DFT results

crystal & space group & system & measured & theory & remark & result \\
\hline
tetragonal CrFeZnGa & P4mm & - & - & PBE & - & density 7.498 g/cm³; mean distance to the nearest neighbour 2.578 Å; lattice constant a 3.096 Å; lattice constant c 5.614 Å; mean distance from the Ga site to its 14 nearest neighbours 2.765 Å \\
trigonal Mo2SSe2Te & P3m1 & +1.5% biaxial strain in the (0001) plane, other dimensions held & - & PBEsol & - & computed smallest direct gap 1.283 eV \\
orthorhombic CdZnSSe & Pmm2 & at 0.5 GPa & Cd0.5Zn0.5S0.5Se0.5 (wurtzite, P63mc): band gap 2.45 eV (film, 300 K, optical transmission) & PBEsol & - & computed smallest direct gap 0.919 eV \\
tetragonal LaScAl2O6 & P4/mmm & - & - & SevenNet-l3i5 (machine-learned potential) & - & elastic constant C44 90.48 GPa; Poisson's ratio (Hill average) 0.299; longitudinal speed of sound in a polycrystal 7.766 km/s; transverse speed of sound in a polycrystal 4.160 km/s; elastic Debye temperature 634.2 K \\
rhombohedral Li4Au2GaPb & R3m & - & - & PBE & - & lattice constant a 4.549 Å; lattice constant c 22.84 Å; density 8.502 g/cm³; mean distance to the nearest neighbour 2.695 Å \\
cubic GeSiO4 & F-43m & - & - & PBE & - & computed band gap 3.79 eV \\
HgZnSTe & P3m1 & at 4.5 GPa & - & PBEsol & - & volume 24.5 Å³/atom \\
cubic CuIn & Pm-3m & - & - & r2SCAN & - & volume 17.0 Å³/atom \\
monoclinic WO3 & P21/c & -2% uniaxial strain along [010] & WO3 (monoclinic, P21/c): a = 7.297, b = 7.528, c = 7.68 Å (powder, P21/n setting, XRD Rietveld refinement, on the paper's own axes); unstrained WO3 (P21/c): density 7.16 g/cm³ & PBEsol & - & lattice constant a 7.582 Å; lattice constant b 7.348 Å; lattice constant c 7.705 Å; density 7.176 g/cm³; mean distance to the nearest neighbour 1.811 Å; shortest distance from W to its first shell of neighbours 1.784 Å \\
stannite Cu2CoSiS4 & - & - & - & LDA & - & density of states within about 0.4 eV of the Fermi level 0.461 states/eV per atom; largest spin moment on one atom 1.846 μB \\
GePbCSn & P3m1 & at 4 GPa & - & PW91 & - & density of states within about 0.2 eV of the Fermi level 0.286 states/eV per atom \\
orthorhombic NbTi2TaGe4 & Pmmm & at 16 GPa & - & PBEsol & - & density of states within about 0.2 eV of the Fermi level 0.507 states/eV per atom \\
rhombohedral Ag3CuCl4 & R-3m & - & - & GFN1-xTB (tight binding) & doubtful & hole mass (harmonic mean over directions) 5.406 m_e \\
hexagonal KAu5 & P6/mmm & - & a = 5.663, c = 4.483 Å (diffraction) & PBEsol & - & density 13.65 g/cm³; mean distance to the nearest neighbour 2.855 Å; lattice constant a 5.674 Å; lattice constant c 4.469 Å; mean distance from the K site to its 18 nearest neighbours 3.499 Å \\
tetragonal Ge2CO2 & I-4m2 & - & - & r2SCANh & - & computed band gap 2.69 eV \\
cubic PbTiO3 & Pm-3m & - & PbTiO3 (P4mm): volume 12.66 Å³/atom (90 K, diffraction) & PBE & - & volume 12.5 Å³/atom \\
Si2N2O & Cmc21 & +1% uniaxial strain along [100] & unstrained Si2N2O (Cmc21): volume 11.81 Å³/atom (diffraction) & PBE & - & volume 12.2 Å³/atom \\
tetragonal Tl2SiBrI5 & I4mm & - & - & r2SCAN & - & volume 37.3 Å³/atom \\
trigonal SnPtS2Se2 & P-3m1 & - & - & rev-vdW-DF2 & doubtful: the gap is so narrow that the bands may be inverted & hole mass (harmonic mean over directions) 0.895 m_e \\
trigonal ScLuAl2O6 & P-3m1 & - & - & MACE-MPA-0 (machine-learned potential) & - & volume 11.0 Å³/atom \\
tetragonal Cu2PbTiSe4 & I-4 & - & - & PET-OMat-S+D3(BJ) (machine-learned potential) & - & lowest optical phonon at the zone centre (negative if imaginary) 28.07 cm⁻¹ \\
MgCu2-type ZrZn2 & - & - & volume 16.86 Å³/atom (diffraction) & PBE & - & volume 16.9 Å³/atom \\
hexagonal NbWS2Se2 & P-6m2 & - & - & PET-OMat-S (machine-learned potential) & doubtful: it includes the strain energy of another functional's geometry & energy of formation -0.75 eV/atom \\
rhombohedral YSc2In2N5 & R-3m & - & - & WC & - & hole mass (harmonic mean over directions) 0.414 m_e \\